HSE06 run on ordered Mg0.5Zn0.5O [Pmc2_1, no. 26], uniaxial strain ∥ [100]: +1% finished: calculated Eg^dir = 3.842 eV; vs measured: Mg0.5Zn0.5O (alloy, P63mc): band gap 4.5 eV (film)
HSE06@PBE run on ordered W0.5Mo0.5O3 [P2_1, no. 4], uniaxial strain ∥ [100]: +1.5% (remark: doubtful: the cells may differ in a second way, such as a distortion that only some of them made, so their differences needn't come from the stated change) finished: calculated Eg^dir = 3.030 eV
PBE run on ordered In0.5Al0.5N [P3m1, no. 156] finished: calculated Eg^dir = 0.679 eV; vs measured: In0.5Al0.5N (alloy, wurtzite, P63mc): optical gap 2.56 eV (film, sputtered on sapphire, degenerate n-type 10^20-10^21 cm-3, Burstein-Moss shifted)
HSE06 run on ordered Sn0.5Ge0.25Si0.25O2 [Cmmm, no. 65], +3% (001) biaxial strain finished: calculated Eg^dir = 2.525 eV
LDA run on AsSbSTe2, 2D sheet finished: calculated Eg^dir = 0.894 eV
PBE0 run on Al3AsSb2 [P3m1, no. 156], +3% (11-20) biaxial strain finished: calculated Eg^dir = 1.273 eV
PBE+D3(BJ) run on Sb2Se2Te [R3m, no. 160], -1.5% (0001) biaxial strain finished: calculated Eg^dir = 0.396 eV
HSE06@PBE run on KSrZrNbO6 [P4/nmm, no. 129], +0.75% (001) biaxial strain finished: calculated Eg^dir = 2.981 eV
PBE0@PBE run on monoclinic GaAlO3, (001) in-plane biaxial strain of -3%, no out-of-plane cell relaxation finished: calculated Eg^dir = 6.749 eV; vs measured: GaAlO3 (alloy, R-3c): band gap 6.45 eV (film, XPS energy-loss onset)
PBE+D3(BJ) run on Rb3Cl2Br [P-6m2, no. 187], uniaxial strain ∥ [0001]: +2.4% finished: calculated Eg^dir = 4.122 eV
HSE06@PBE run on PbSbAsO6 [P312], +2% biaxial strain in the (0001) plane finished: calculated Eg^dir = 3.226 eV
HSE06 run on GeSi2 [Cm, no. 8], under an applied pressure of 2 GPa finished: calculated Eg^dir = 1.095 eV
HSEsol run on monoclinic nickel diphosphide, -0.8% (100) biaxial strain finished: calculated Eg^dir = 1.355 eV; vs measured: unstrained NiP2 (monoclinic, C2/c): band gap 0.5 eV (polycrystal, thermal gap, extrapolated to 0 K, resistivity versus temperature)
HSE06@PBE run on potassium yttrium tetrafluoride [R-3m, no. 166] finished: calculated Eg^dir = 9.443 eV
PBEsol run on PtSSe, sheet, +3% biaxial strain in its plane finished: calculated Eg^dir = 1.383 eV
PBE0 run on yttrium orthoaluminate [R-3c, no. 167] finished: calculated Eg^dir = 7.627 eV
GLLB-SC run on Zn2SSe [P-4m2] finished: calculated Eg^dir = 2.629 eV
PBEsol run on Ba4Y2ScInSe10 [Cm, no. 8] finished: calculated Eg^dir = 1.455 eV
PBE run on NaHF2 [R-3m] finished: calculated Eg^dir = 7.146 eV
HSE06 run on ordered InGa0.5Al0.5O3 [Cm, no. 8] finished: calculated Eg^dir = 3.349 eV
HSE06@PBE run on Bi2Se3 [C2/c] finished: calculated Eg^dir = 1.230 eV; vs measured: Bi2Se3 (tetradymite, R-3m): band gap 0.27 eV (298 K)
rev-vdW-DF2 run on Ba2BiTaO6 [Pmm2], on the lattice of Pb2BiTaO6 finished: calculated Eg^dir = 2.240 eV; vs measured: Ba2BiTaO6 (R-3): band gap 3.2 eV (film, 40 nm, optical absorption)
LDA run on 1T-hafnium disulfide, uniaxial strain ∥ [1-100]: -2% finished: calculated Eg^dir = 1.620 eV
HSE06@PBE run on MgGeO2 [P4mm] finished: calculated Eg^dir = 2.962 eV
r2SCAN run on ordered W0.75Mo0.25STe [P3m1, no. 156], -1% (0001) biaxial strain (remark: doubtful: the gap is so narrow that the bands may be crossed or inverted) finished: calculated Eg^dir = 0.193 eV
LDA (VWN) run on CsGeI2Br [Pmmm, no. 47], -1.6% (001) biaxial strain finished: calculated Eg^dir = 1.650 eV
rSCAN run on BiSbSe2Te, 2D sheet, +2.25% equibiaxial in-plane strain finished: calculated Eg^dir = 1.265 eV
HSE03 run on ordered Hf0.5Zr0.5SiO4 [I-4m2, no. 119], +4.5% (001) biaxial strain finished: calculated Eg^dir = 6.153 eV
PBE run on ordered In0.8Ga0.2P0.8As0.2 [Cm, no. 8], (001) in-plane biaxial strain of +2%, no out-of-plane cell relaxation finished: calculated Eg^dir = 0.276 eV
B3LYP+D3(BJ)-ATM run on LuYGa2O6 [Imm2, no. 44] finished: calculated Eg^dir = 5.958 eV
PBE run on tetragonal potassium niobate finished: calculated Eg^dir = 2.331 eV
HSE06@PBE run on ordered GaSe0.25S0.75 [Pm, no. 6] finished: calculated Eg^dir = 2.787 eV